MACE-MPA-0 (machine-learned potential) predicts that Li2PbTa2O7 (I4/mmm, no. 139) has an atomic volume of 12.5 Å3/atom. EAM (force field) predicts that CoNi2Cu (P4mm, no. 99) has an atomic volume of 11.2 Å3/atom. PBE+D3(BJ) predicts that HgSbS3 (P-1) has an atomic volume of 25.6 Å3/atom. DFT-PBE predicts that FeB-type TiSi (Pnma, no. 62) has an atomic volume of 15.0 Å3/atom. GFN1-xTB (tight binding) predicts that B3As2N (Cmc21, no. 36) has an atomic volume of 10.4 Å3/atom. DFT-PBEsol predicts that TiCd (P4/nmm) has an atomic volume of 18.2 Å3/atom. As measured, TiCd (P4/nmm) has a volume of 18.88 Å³/atom (diffraction). DFT-r2SCAN gives AlGa2As3 (Cm, no. 8) an atomic volume of 22.8 Å3/atom. DFT (LDA) predicts that fcc Al has an atomic volume of 15.9 Å3/atom. Experiment gives it a volume of 16.41 Å³/atom (diffraction). DFT-PBEsol predicts that CrMnTe2 (P-3m1, no. 164) has an atomic volume of 21.0 Å3/atom. DFT (LDA) predicts that TaMoN2 (P-3m1) has an atomic volume of 10.0 Å3/atom. DFT (LDA) predicts that WTi5C6 (C2/m, no. 12) has an atomic volume of 9.7 Å3/atom. DFT-PBE gives MnNiAl2 (P4/mmm, no. 123) an atomic volume of 12.6 Å3/atom. MACE-MPA-0 (machine-learned potential) predicts that Mg3Cd3Se5S (P31m, no. 157) has an atomic volume of 28.1 Å3/atom. DFT-r2SCAN predicts that In2GaB3Al2P8 (Pm, no. 6) has an atomic volume of 18.0 Å3/atom. WC gives SnPb2Si (P3m1, no. 156) an atomic volume of 34.3 Å3/atom. PET-OMat-S (machine-learned potential) predicts that Ga2Al2P3N (I-42m, no. 121) has an atomic volume of 17.9 Å3/atom. DFT-PBE predicts that Cs2SnI6 (Fm-3m) has an atomic volume of 48.6 Å3/atom. When Cs2SnI6 (Fm-3m) is measured, the volume is 43.67 Å³/atom (293 K, diffraction). DFT-PBE gives Zn2CdSn3O6 (Cm, no. 8) an atomic volume of 17.9 Å3/atom. rigid-ion Morse (force field) predicts that antiferrodistortive SrTiO3 (remark: doubtful) has an atomic volume of 12.1 Å3/atom. Experiment gives SrTiO3 (I4/mcm) a volume of 11.84 Å³/atom (diffraction). MEAM (force field) predicts that MnFe3 (P-6m2, no. 187) has an atomic volume of 11.9 Å3/atom. SevenNet-0 (machine-learned potential) gives Pt2Si (P-62m) an atomic volume of 14.9 Å3/atom. Experimentally, Pt2Si (I4/mmm) has a volume of 15.49 Å³/atom (diffraction). DFT-PBE gives zabuyelite (Li2CO3) (C2/c) an atomic volume of 10.1 Å3/atom. Experimentally, Li2CO3 (C2/c) has a volume of 9.74 Å³/atom (diffraction). DFT-r2SCAN predicts that Li9Bi2Sb (Immm, no. 71) has an atomic volume of 18.4 Å3/atom. PET-MAD-S 1.6 (machine-learned potential) gives InHCl2 (P4/mmm, no. 123) an atomic volume of 24.1 Å3/atom. DFT-PBEsol predicts that Cd8Se3STe4 (P3m1) has an atomic volume of 30.8 Å3/atom. SevenNet-l3i5 (machine-learned potential) predicts that Zr3Cu3AuPb2 (P-62m) has an atomic volume of 19.2 Å3/atom. revPBE predicts that BaCaF4 (R-3m, no. 166) has an atomic volume of 17.9 Å3/atom. SevenNet-l3i5 (machine-learned potential) predicts that Ca4MgPb3Ge4 (P-43m) has an atomic volume of 28.5 Å3/atom. Tersoff (force field) predicts that zinc-blende GaAs (F-43m) has an atomic volume of 22.6 Å3/atom. In the lab, GaAs (F-43m) shows a volume of 22.59 Å³/atom (diffraction). PET-OMat-S (machine-learned potential) predicts that pyrite-type NiS2 (Pa-3, no. 205) has an atomic volume of 14.8 Å3/atom. As measured, it has a volume of 15.24 Å³/atom (135 K, diffraction). DFT-PBE gives BaSrAu4O8 (I-4, no. 82) an atomic volume of 15.3 Å3/atom. DFT-PBE predicts that PdNiSi2 (P21, no. 4) has an atomic volume of 13.1 Å3/atom.